{"formula": "monoclinic zirconia", "sg": "#14", "xc": "PBEsol, Reuss's bound, as under hydrostatic pressure", "K0 [GPa]": 169, "lab value": "bulk modulus 210 GPa (ZrO2 type, 7-coordinated)"}
{"formula": "dicalcium cuprate", "sg": "#71", "xc": "vdW-DF3-opt2", "K0 [GPa]": 121}
{"formula": "RbTi2(PO4)3", "sg": "R-3c", "xc": "LDA, Reuss's bound, as under hydrostatic pressure", "K0 [GPa]": 125, "lab value": "bulk modulus 104 GPa (R-3c, single crystal, high-pressure single-crystal XRD)"}
{"formula": "2H-molybdenum diselenide", "sg": "#194", "xc": "HSE06+D3", "K0 [GPa]": 69, "lab value": "bulk modulus 45.7 GPa"}
{"formula": "CdSiP2", "sg": "I-42d", "xc": "revPBE+D3", "K0 [GPa]": 86, "lab value": "bulk modulus 97 GPa (chalcopyrite)"}
{"formula": "niobium triselenide", "sg": "#11", "xc": "AM05", "K0 [GPa]": 16}
{"formula": "geikielite (magnesium titanate)", "xc": "r2SCAN+rVV10, under hydrostatic pressure", "K0 [GPa]": 181, "lab value": "bulk modulus 161 GPa (single crystal, high-pressure single-crystal X-ray diffraction)"}
{"formula": "rhombohedral B4C", "sg": "R-3m", "xc": "r²SCAN", "K0 [GPa]": 233, "lab value": "bulk modulus 248 GPa"}